Simulation summary

Re7W (Pmmm)
functional: PBEsol
mean atomic volume: 15 Å³/atom

SnHfZn4O8 (P2/m)
functional: r2SCAN
directionally averaged hole effective mass (harmonic mean): 1.118 m₀

Fe3LaB4O12 (R32), +1.5% (0001) biaxial strain
functional: PBEsol
remark: not the ground state
mean atomic volume: 10 Å³/atom
experimental value: unstrained Fe3LaB4O12 (R32): volume = 10.09 Å³/atom (diffraction)

AlTi2Mo (Fm-3m)
functional: LDA
ρ_calc: 6.003 g/cc
average nearest-neighbor distance ⟨dNN⟩: 2.698 Å
lattice constant a: 6.231 Å
mean Ti-site bond distance (CN = 8): 2.698 Å